Simulation summary

According to DFT-PBEsol, LaBiRu2O6 [R32] (at 7.5 GPa) has a lattice constant a of 5.695 Å, a lattice constant c of 12.38 Å, a density of 9.256 g/cm³, a mean distance to the nearest neighbour of 2.071 Å and a mean distance from the Ru site to its 6 nearest neighbours of 2.011 Å. At the DFT-PBE level, Zn5Se2Te3 [Cm] shows a formation energy of -0.55 eV/atom. At the DFT-PBE level, Ba2LaIrO6 [R-3] (+1.2% biaxial strain in the (0001) plane) shows a strain normal to the (0001) plane of -1.354 %. At the PBE+D3(BJ) level, a sheet of Na2H6SnS6 shows a computed smallest direct gap of 2.820 eV. At the DFT-PBEsol level, RbTiSSe [Pmm2] (on the lattice of KTiSSe) shows a density of states within about 0.2 eV of the Fermi level of 0.673 states/eV per atom, a mean Fermi velocity of 1.422 10⁵ m/s, a spin polarisation near the Fermi level of 75.69 % and a largest spin moment on one atom of 0.812 μB. At the DFT (r2SCAN) level, WN [P6_3/mmc] shows a density of states at the Fermi level of 0.287 states/eV per atom. At the PBE+D3(BJ)+SOC level, Al3N2P [Amm2] (remark: doubtful: it includes the strain energy of another functional's geometry) shows a formation energy of -0.20 eV/atom. At the SevenNet-0 (machine-learned potential) level, Ba3Cu3SiGe2 [R32] shows a lowest optical phonon at the zone centre (negative if imaginary) of 61.17 cm⁻¹. According to DFT-PBEsol, YN [P6_3/mmc] (started as wurtzite) has a volume of 16.7 Å³/atom. Measurements on YN (Fm-3m) find a volume of 14.65 Å³/atom (diffraction). According to DFT (r2SCAN), Ba2PdO3 [Immm] (+3% biaxial strain in the (001) plane) has a volume of 18.3 Å³/atom. As measured, unstrained Ba2PdO3 (Immm) has a volume of 17.39 Å³/atom (diffraction). At the SevenNet-l3i5 (machine-learned potential) level, KLaIrO4 [I4mm] (-0.75% biaxial strain in the (110) plane) shows a volume of 14.2 Å³/atom. At the DFT-PBE level, CoNiSi4 [P4/mmm] (+1.5% uniaxial strain along [100]) shows a computed band gap of 0.00 eV.